We ran HSE06 on Y2CS (space group R3m) (-2.25% biaxial strain in the (11-20) plane) and found that its calculated minimum direct band gap is 0.966 eV.

When Rb2PdF3Cl (space group Amm2) is calculated with rSCAN, the calculated minimum direct band gap is 1.866 eV.

We ran N12-SX on Mg2ZnO3 (space group P3m1) and found that its calculated minimum direct band gap is 3.898 eV.

When LuAt3 (space group Cmcm) (lattice fixed to that of LaAt3) is calculated with HSE06+D3(BJ), the calculated minimum direct band gap is 2.165 eV.

We ran WC on NaIrS2 (space group R3m) and found that its calculated minimum direct band gap is 0.935 eV.

When HfSn2S6 (space group R-3) (at 1.5 GPa) is calculated with HSE06+D3(BJ), the calculated minimum direct band gap is 1.785 eV.

When K2CdSiSe4 (space group I-42m) (lattice fixed to that of Ag2CdSiSe4) is calculated with LMBJ, the calculated minimum direct band gap is 2.847 eV.

We ran HSE06 on Be2HgZnSe4 (space group P3m1) and found that its calculated minimum direct band gap is 1.475 eV.

We ran HSE06 on KBC (space group P63/mmc) and found that its calculated minimum direct band gap is 1.675 eV and its median photon energy of the optical transitions is 3.802 eV.

We ran PBEsol on Tl2SrPbBr6 (space group R3) and found that its calculated minimum direct band gap is 3.334 eV.

Measurements on Ar (Fm-3m) at ambient pressure find a band gap of 14.2 eV (exciton series limit in absorption and reflection). When Ar (space group Pm-3n) (at 1.5 GPa) is calculated with LDA, the calculated minimum direct band gap is 8.178 eV.

We ran B1WC on CsAu3S2 (space group P-3m1) and found that its calculated minimum direct band gap is 3.402 eV.